Computed values

Cu1 Ta1 (C2/m), +2% biaxial strain in the (010) plane
functional: DFT-PBE
calculated bandgap: 0.00 eV

Au2 Cl3 Cs2 I3 (Fmm2)
functional: HSE06@PBE
calculated bandgap: 1.01 eV

Se2 W1 (P6_3/mmc), on the lattice of WS2
functional: DFT-HSE06
calculated bandgap: 1.05 eV
experiment: unstrained Se2 W1 (layer-type, P63/mmc): band gap = 1.2 eV

Cr3Fe3Ir2 (P-6m2)
functional: RPBE
calculated bandgap: 0.00 eV

ordered Cd0.5Zn0.5Te (P-4m2)
functional: DFT-PBE
calculated bandgap: 0.93 eV

antiperovskite Gd3AlC
functional: DFT (LDA)
calculated bandgap: 0.00 eV

CsCl-type RbI
functional: B3LYP
calculated bandgap: 4.73 eV
experiment: RbI (rocksalt, Fm-3m): band gap = 6.1 eV

K4 S4 Sn1 (P-43m)
functional: DFT-PBEsol
calculated bandgap: 1.90 eV

C1 Si1 Sn2 (P3m1)
functional: DFT (LDA)
calculated bandgap: 0.00 eV

half-Heusler NbFeSb
functional: B3LYP
calculated bandgap: 1.66 eV
experiment: band gap = 0.41 eV (room-temperature FTIR reflectance)

AgIn3 (P-6m2)
functional: DFT-PBEsol
calculated bandgap: 0.00 eV

Hf2 O8 Ti1 Zr1 (P2), -0.8% uniaxial strain along [001]
functional: DFT-PBE
calculated bandgap: 2.96 eV

Be2 Cd1 Hg1 Se4 (P3m1), on the lattice of CdHgBe2S4
functional: HSE06+D3(BJ)
calculated bandgap: 1.85 eV

Se1 Te1 W1, sheet
functional: DFT-HSE06
calculated bandgap: 1.82 eV

TaW2Re (F-43m)
functional: RPBE
calculated bandgap: 0.00 eV

CdZnGeO4 (Imma)
functional: DFT-PBEsol
calculated bandgap: 0.85 eV